First-principles data

* tetragonal Ni₄AgSn₂Sb (I4/mmm, #139), lattice parameters set to Ni₄InSn₂Sb values: HSE (remark: doubtful: the k-mesh, or the interpolation on it, may be too coarse) density of states within about 0.2 eV of the Fermi level 0.452 states/eV per atom
* hexagonal PdCuIn₂ (P6̄m2, #187): BEEF-vdW density of states within about 0.2 eV of the Fermi level 0.442 states/eV per atom
* tetragonal Ta₂WAl (P4/mmm, #123): HSE density of states within about 0.2 eV of the Fermi level 0.356 states/eV per atom, mean Fermi velocity 4.756 10⁵ m/s
* VMoB2 (Amm2): DFT-LDA density of states within about 0.2 eV of the Fermi level 0.464 states/eV per atom, mean Fermi velocity 4.467 10⁵ m/s
* tetragonal MnFeZn₂ (I4/mmm, #139), at p = 3 GPa: OFR2 density of states within about 0.2 eV of the Fermi level 0.627 states/eV per atom, mean Fermi velocity 4.220 10⁵ m/s, spin polarisation near the Fermi level -44.57 %, largest spin moment on one atom 3.214 μB
* orthorhombic VS₃ (Cmcm, #63): r²SCAN (remark: not the ground state; doubtful: a missing or small moment may come from starting with too little spin, or none) density of states within about 0.2 eV of the Fermi level 0.498 states/eV per atom
* rhombohedral Ti₃Cr₂ (R3̄m, #166): r²SCAN density of states within about 0.2 eV of the Fermi level 0.779 states/eV per atom
* orthorhombic HfMoTa₂Si₄ (Pmmm, #47): HSE density of states within about 0.2 eV of the Fermi level 0.385 states/eV per atom
* monoclinic Ba₂Ag₂Zn₄GaPb (C2, #5), -1.6% uniaxial strain parallel to [010]: WC density of states within about 0.2 eV of the Fermi level 0.452 states/eV per atom
* UNiSn5 (P4/mmm): r²SCAN density of states within about 0.2 eV of the Fermi level 0.645 states/eV per atom, spin polarisation near the Fermi level 14.85 %, largest spin moment on one atom 2.536 μB
* monoclinic Rh₃Ru₅ (P2/m, #10), at p = 6 GPa: GGA-PBEsol density of states within about 0.2 eV of the Fermi level 0.944 states/eV per atom
* L12 Ni₃Sn, [001] axis strained by +2.4%, remaining dimensions unchanged: HSE (remark: doubtful: the average over energy may be far from the value at the Fermi level itself, and can even change the other way) density of states within about 0.2 eV of the Fermi level 0.340 states/eV per atom
* hexagonal ordered Sn₂CTe₀.₅Se₀.₅ (P6̄m2, #187), at p = 6 GPa: HSE (remark: doubtful) density of states within about 0.2 eV of the Fermi level 0.281 states/eV per atom
* orthorhombic Sc₂PSe (Pmmn, #59), biaxially strained by -0.75% in the (001) plane: HSE12 density of states within about 0.2 eV of the Fermi level 0.224 states/eV per atom, energy relative to the unstrained cell 1.452 meV/atom, mean in-plane stress, positive in tension -1.649 GPa
* tetragonal NbPt₈ (I4/mmm, #139): v2-sregTM density of states within about 0.2 eV of the Fermi level 0.881 states/eV per atom
* hexagonal PtMo₂Se₂Te₄ (P6̄m2, #187), ε_biax = +2% in the (0001) plane, all other strains zero: DFT-LDA density of states within about 0.2 eV of the Fermi level 0.372 states/eV per atom
* LiHfPd2 (Fm-3m): SCAN density of states within about 0.2 eV of the Fermi level 0.544 states/eV per atom, mean Fermi velocity 6.609 10⁵ m/s
* tetragonal Ta₂MoPt (P4/mmm, #123): WC density of states within about 0.2 eV of the Fermi level 0.850 states/eV per atom, mean Fermi velocity 4.060 10⁵ m/s
* hexagonal Nb₃MoN₄ (P6̄m2, #187), biaxially strained by +0.5% in the (0001) plane: GGA-PBEsol density of states within about 0.2 eV of the Fermi level 0.279 states/eV per atom, energy relative to the unstrained cell 0.964 meV/atom, mean in-plane stress, positive in tension 3.576 GPa
* tetragonal BaPd₂Sb₂ (I4/mmm, #139), +1.2% uniaxial strain parallel to [100]: SCAN density of states within about 0.2 eV of the Fermi level 0.404 states/eV per atom
* rhombohedral Ni₃InSnS₂ (R3̄m, #166), biaxially strained by +1.5% in the (0001) plane: HISS density of states within about 0.2 eV of the Fermi level 0.276 states/eV per atom, energy relative to the unstrained cell 3.284 meV/atom, mean in-plane stress, positive in tension 2.160 GPa
* VB3 (R-3m): LDA (VWN) density of states within about 0.2 eV of the Fermi level 0.170 states/eV per atom
* cubic Ca₂FeMoO₆ (Fm3̄m, #225): WC density of states within about 0.2 eV of the Fermi level 0.466 states/eV per atom, spin polarisation near the Fermi level -30.10 %, largest spin moment on one atom 1.331 μB [lab value: Ca2FeMoO6 (P21/c): ordered moment = 4 μB (for Fe, neutron diffraction)]
* trigonal Ti₆In₂N (P3̄m1, #164): HSE03 (remark: doubtful: the average over energy may be far from the value at the Fermi level itself, and can even change the other way) density of states within about 0.2 eV of the Fermi level 0.911 states/eV per atom
* orthorhombic RuCoNi₂ (Imm2, #44), -1.5% uniaxial strain parallel to [001]: GGA-PBEsol density of states within about 0.2 eV of the Fermi level 1.552 states/eV per atom, mean Fermi velocity 2.150 10⁵ m/s, spin polarisation near the Fermi level -8.91 %, largest spin moment on one atom 1.480 μB, energy relative to the unstrained cell 2.728 meV/atom, uniaxial stress, positive in tension -4.592 GPa
* rhombohedral Cu₂MoCl₆ (R3̄, #148), biaxially strained by -1.5% in the (0001) plane: rev-vdW-DF2 density of states within about 0.2 eV of the Fermi level 0.470 states/eV per atom, spin polarisation near the Fermi level 99.99 %, largest spin moment on one atom 1.744 μB, energy relative to the unstrained cell 2.639 meV/atom, mean in-plane stress, positive in tension -1.139 GPa
* TaMoN (P4/nmm), at 6 GPa: r²SCAN density of states within about 0.2 eV of the Fermi level 0.252 states/eV per atom
* monoclinic Ni₄Sn₃In (Cm, #8): WC density of states within about 0.2 eV of the Fermi level 0.492 states/eV per atom
* monoclinic Ta₂Se₃ (P2₁/m, #11), biaxially strained by -1.5% in the (100) plane: HISS density of states within about 0.2 eV of the Fermi level 0.256 states/eV per atom, energy relative to the unstrained cell 5.557 meV/atom, mean in-plane stress, positive in tension -2.732 GPa
* tetragonal LuNiGa₅ (P4/mmm, #123): HSE density of states within about 0.2 eV of the Fermi level 0.337 states/eV per atom, shear modulus (Hill average) 45.33 GPa, Young's modulus (Hill average) 116.0 GPa, elastic constant C11 167.9 GPa, elastic constant C12 37.71 GPa, elastic constant C13 50.28 GPa
* trigonal Co₃NiAl₄ (P3m1, #156): r²SCAN density of states within about 0.2 eV of the Fermi level 0.598 states/eV per atom, spin polarisation near the Fermi level -40.39 %, largest spin moment on one atom 1.820 μB
* tetragonal Ba₂ScBiN₆ (P4/mmm, #123): r2SCAN+SOC density of states within about 0.2 eV of the Fermi level 1.049 states/eV per atom